Calculated properties

GGA-PBEsol predicts that a two-dimensional crystal of S$_{4}$Se$_{3}$Sn$_{2}$TeZr$_{2}$ has an average nearest-neighbour interatomic distance of 2.614 Å, a thickness excluding van der Waals radii of 3.515 Å, a lattice parameter a of 7.319 Å, a length of lattice vector b of 13.34 Å, a mean separation ⟨d⟩ between selenium and its 3 closest neighbors of 2.701 Å and a mean separation ⟨d⟩ between tellurium and its 3 closest neighbors of 2.917 Å.
PBE+D3(BJ) gives a sheet of HfZrS4 (C2/m) (1 layer) an average nearest-neighbour interatomic distance of 2.548 Å, a thickness excluding van der Waals radii of 2.917 Å, a lattice parameter a of 3.635 Å and a length of lattice vector b of 6.291 Å.
GGA-PBE gives a (110)-oriented surface of AlInN$_{2}$ (I$\bar{4}$2d, #122) (10.0 Å thick film) a conduction band minimum below the vacuum level of 4.2 eV.
PBE+D3(BJ) predicts that P substituting for Se (site 2 of 5) in Pt3TeSe5 (P3m1) (1 in 20) has a lattice parameter a of 3.817 Å, a lattice parameter c of 14.46 Å, an average distance from the dopant site to its 3 nearest neighbors of 2.424 Å and a relative variation of the volume per atom of -0.861 %.
GGA-PBE gives a (11$\bar{2}$0)-oriented surface of CdO$_{2}$Zn (P3m1, #156) (3.4 Å thick film) an average nearest-neighbour interatomic distance of 1.938 Å, a slab thickness between the outermost nuclei of 1.723 Å and a smallest interatomic separation of 1.884 Å.
As measured, KYS2 (R-3m) has a band gap of 4.01 eV (doped, band edge in photoluminescence excitation). r²SCAN gives the (11-20) surface of KYS2 (R-3m) (8.1 Å film) a theoretical E$_{g}$ of 2.9 eV.
r²SCAN gives a neutral Se-on-Zr antisite defect (next to 6 Se) in S$_{2}$Se$_{4}$Zr$_{3}$ (P$\bar{3}$m1, #164) (supercell size: 36 atoms, reference: pure elements) (remark: doubtful: it includes the strain energy of another functional's geometry) a defect formation energy of 5.7 eV.
WC predicts that As substituting for Si in NiSi2 (Fm-3m) (1 in 16) (remark: doubtful: it includes the strain energy of another functional's geometry) has a substitutional energy of 0.9 eV.
When PtSn4 (orthorhombic PtSn4, Ccce) is measured, the work function is 4.7 eV (film, (010) face, photoemission secondary electron cut-off). GGA-PBE predicts that the (001) surface of PtSn4 (Ccce) (9.6 Å film) has a work function Φ of 4.2 eV.
GGA-PBE gives the (110) surface of HfSiTe4 (Cmc21) (7.6 Å film) an ionization energy of 4.7 eV.
PET-OMat-S (machine-learned potential) gives the neutral P vacancy in GaP (P-rich limit, 32-atom supercell) a defect formation energy of 3.2 eV.
Experiment gives TiO2 (P42/mnm) an ionisation energy of 7.36 eV (single crystal, (001) face, photoelectron spectroscopy). GGA-PBE predicts that the (100) surface of rutile TiO2 (P42/mnm) (11.5 Å film) has an ionization energy of 7.6 eV.
r²SCAN predicts that the neutral As vacancy in AsLi$_{3}$ (Fm$\bar{3}$m, #225) (Li-rich limit, 64-atom supercell) (remark: doubtful: it includes the strain energy of another functional's geometry) has a defect formation energy of 1.5 eV.
GGA-PBE predicts that HfO$_{6}$Sr$_{2}$Zr (I4/m, #87) has a formation enthalpy of -3.3 eV atom⁻¹.
PET-OMat-S (machine-learned potential) predicts that an Al-on-In substitution in InPPt$_{5}$ (P4/mmm, #123) (1 out of 4) has a substitutional energy of -1.1 eV.
GGA-PBEsol gives Cs$_{2}$I$_{6}$Sn double perovskite a formation enthalpy of -1.1 eV atom⁻¹.
GGA-PBE predicts that a neutral Si vacancy (next to 1 Ni and 5 Pt) in NiPt3Si4 (I4mm) (32-atom cell, from the pure elements) has a defect formation energy of 0.7 eV.
GGA-PBE gives the (010) surface of Li3AuS2 (Ibam) (11.2 Å film) (remark: doubtful: it includes the strain energy of another functional's geometry) a specific surface energy of 0.5 J/m².
GGA-PBEsol gives Cd$_{2}$HgS$_{4}$Zn (Amm2, #38) a compression modulus of 64 GPa.
rev-vdW-DF2 predicts that Sn substituting for Cr in InCrO2Cl2 (Pmm2) (1 in 4) has a lattice parameter a of 3.474 Å, a length of lattice vector b of 3.986 Å, a lattice parameter c of 8.080 Å, an average distance from the dopant site to its 4 nearest neighbors of 2.335 Å and a relative variation of the volume per atom of 5.241 %.
LDA gives a (11$\bar{2}$0)-oriented surface of AlN$_{4}$Sc$_{2}$Y (R3m, #160) (4.8 Å thick film) (remark: doubtful: it includes the strain energy of another functional's geometry) a specific surface energy of 2.6 J/m².
rSCAN predicts that the neutral Ga vacancy (site 1 of 2) in GaIn$_{2}$N$_{3}$ (P3m1, #156) (supercell of 36 atoms) has a total magnetization of the cell of 2.943 Bohr magnetons and a maximum local spin moment of 0.494 Bohr magnetons.
LDA gives D019 Ni$_{3}$Sn (remark: doubtful) a DOS near E$_{F}$ (about ±0.2 eV) of 0.532 states/eV per atom.
r²SCAN gives L10 CuNi (P4/mmm) an atomic volume of 11 Å^3/atom.